Computed values

- YInAlN3 [C2/m]: r2SCAN calculated band gap 2.16 eV
- ScIn3O6 [R3]: LAK calculated band gap 3.04 eV
- Mo4Te7S [Cm], +1.5% biaxial strain in the (001) plane: LDA calculated band gap 0.56 eV
- Cu2InGaO4 [P-3m1], +2% uniaxial strain along [0001]: HSE06 calculated band gap 1.72 eV
- NbZrN2 [P3m1]: vdW-DF calculated band gap 0.00 eV
- Pt6AgIn [P4/mmm], +1% biaxial strain in the (110) plane: r2SCAN calculated band gap 0.00 eV
- Li2TaNbO6 [R-3]: HSEsol calculated band gap 4.16 eV
- BiSb3Se6, sheet: HSE06 calculated band gap 1.04 eV
- SiSb2 [Pa-3]: rSCAN calculated band gap 0.00 eV
- Rb4PtPdC4 [P-3m1], on the lattice of Cs4PtPdC4: HSE06@PBE calculated band gap 2.10 eV
- Ca3Ag3SbPAs [P-6], +0.5% biaxial strain in the (0001) plane: PBEsol calculated band gap 0.00 eV
- thallium gallium ditelluride (TlGaTe2) [I4/mcm]: HSE06@PBE calculated band gap 0.92 eV [measured: band gap = 0.84 eV (thermal gap from electrical transport)]